Ac2S2Te (space group #164); HSE06; lattice constant a: 4.889 Å; lattice constant c: 8.026 Å; density: 6.453 g/cm³; mean distance to the nearest neighbour: 3.051 Å; mean distance from S to its 4 nearest neighbours: 2.942 Å
ScPd2AgGa2 (space group #164); r²SCAN; lattice constant a: 4.398 Å; lattice constant c: 5.857 Å; density: 8.547 g/cm³; mean distance to the nearest neighbour: 2.663 Å
L12 Fe3Ge; r²SCAN; lattice constant a: 3.663 Å; density: 8.112 g/cm³; mean distance to the nearest neighbour: 2.590 Å [expt.: a = 3.66 Å (cubic L1_2 (ε1))]
Cu2InGaSe2Te2 (space group #5), biaxial ε∥ = -1.5%, (001) plane; r²SCAN; lattice constant a: 8.254 Å; lattice constant b: 11.63 Å; lattice constant c: 5.913 Å; density: 5.907 g/cm³; mean distance to the nearest neighbour: 2.485 Å; shortest distance from Se to its first shell of neighbours: 2.412 Å
InGaAl3P5 (space group Imm2); r²SCAN; lattice constant a: 3.927 Å; lattice constant b: 3.927 Å; lattice constant c: 27.81 Å; density: 3.255 g/cm³; mean distance to the nearest neighbour: 2.390 Å; shortest distance from P to its first shell of neighbours: 2.369 Å
PdNiGe (space group #129); r²SCAN; lattice constant a: 3.611 Å; lattice constant c: 6.210 Å; density: 9.752 g/cm³; mean distance to the nearest neighbour: 2.390 Å [expt.: a = 3.595, c = 6.272 Å (PbFCl type, X-ray diffraction), density = 9.74 g/cm³ (PbFCl type, X-ray density, X-ray diffraction)]
Sn7Ge3Si2 (space group #156); r²SCAN; lattice constant a: 4.358 Å; lattice constant c: 21.43 Å; density: 5.205 g/cm³; mean distance to the nearest neighbour: 2.602 Å; mean distance from Si to its 4 nearest neighbours: 2.558 Å
RuB2 (space group Pmmn), +1% biaxial strain in the (100) plane; r²SCAN; lattice constant a: 2.850 Å; lattice constant b: 4.689 Å; lattice constant c: 4.079 Å; density: 7.476 g/cm³; mean distance to the nearest neighbour: 1.938 Å; shortest distance from B to its first shell of neighbours: 1.822 Å [expt.: RuB2 (Pmmn): a = 2.866 Å (powder XRD, on the paper's own axes); unstrained RuB2 (Pmmn): density = 7.567 g/cm³ (X-ray)]
ZrTiTe4 (space group #10); r2SCAN+D3(BJ); lattice constant a: 6.605 Å; lattice constant b: 3.887 Å; lattice constant c: 6.738 Å; density: 6.236 g/cm³; mean distance to the nearest neighbour: 2.804 Å; β of the conventional cell: 90.01 ° [expt.: c = 6.55 Å (X-ray diffraction, on the paper's own axes)]
gallium sesquiselenide (space group #109), biaxial ε∥ = +1.2%, (001) plane; r²SCAN; lattice constant a: 7.207 Å; lattice constant c: 11.04 Å; density: 4.358 g/cm³; mean distance to the nearest neighbour: 2.389 Å; shortest distance from Se to its first shell of neighbours: 2.368 Å; longest distance from Se to its first shell of neighbours: 2.481 Å
zirconium orthogermanate (space group #65), -2.25% axial strain in the [100] direction; r²SCAN; lattice constant a: 6.382 Å; lattice constant b: 6.673 Å; lattice constant c: 3.104 Å; density: 5.725 g/cm³; mean distance to the nearest neighbour: 1.922 Å; shortest distance from O to its first shell of neighbours: 1.842 Å
Pt4AgCu5 (space group #47); r²SCAN; lattice constant a: 2.762 Å; lattice constant b: 3.560 Å; lattice constant c: 13.88 Å; density: 14.67 g/cm³; mean distance to the nearest neighbour: 2.633 Å; mean distance from Cu to its 12 nearest neighbours: 2.688 Å
NiGeO3 (space group #148); r²SCAN; lattice constant a: 4.924 Å; lattice constant c: 13.70 Å; density: 6.213 g/cm³; mean distance to the nearest neighbour: 1.893 Å
Cs2Cd2SPo2 (space group C2/m), +1% uniaxial strain along [001]; HSE06; lattice constant a: 15.05 Å; lattice constant b: 4.773 Å; lattice constant c: 9.298 Å; density: 5.519 g/cm³; mean distance to the nearest neighbour: 2.906 Å; shortest distance from Cs to its first shell of neighbours: 3.449 Å
LaYW2N6 (space group Amm2); r²SCAN; lattice constant a: 6.174 Å; lattice constant b: 3.482 Å; lattice constant c: 13.47 Å; density: 7.794 g/cm³; mean distance to the nearest neighbour: 1.969 Å
SnZr3STe7 (space group #156); r2SCAN+rVV10; lattice constant a: 3.976 Å; lattice constant c: 26.71 Å; density: 5.985 g/cm³; mean distance to the nearest neighbour: 2.857 Å; shortest distance from Sn to its first shell of neighbours: 2.914 Å; longest distance from Sn to its first shell of neighbours: 2.915 Å